Task: estimate the a Pourbaix diagram (r2SCAN, with tabulated energies of ions and oxides) result for N5 Ti8 [P-4m2] (pH: 3).
Answer: aqueous decomposition free energy ΔG_pbx at 0.3 V and pH 3 2.20 eV per atom, proportion of atoms other than O and H forming aqueous or gaseous species at 0.3 V and pH 3 38 % and volume ratio of oxygen-containing solid products to the parent phase at pH 3 and 0.3 V 1.7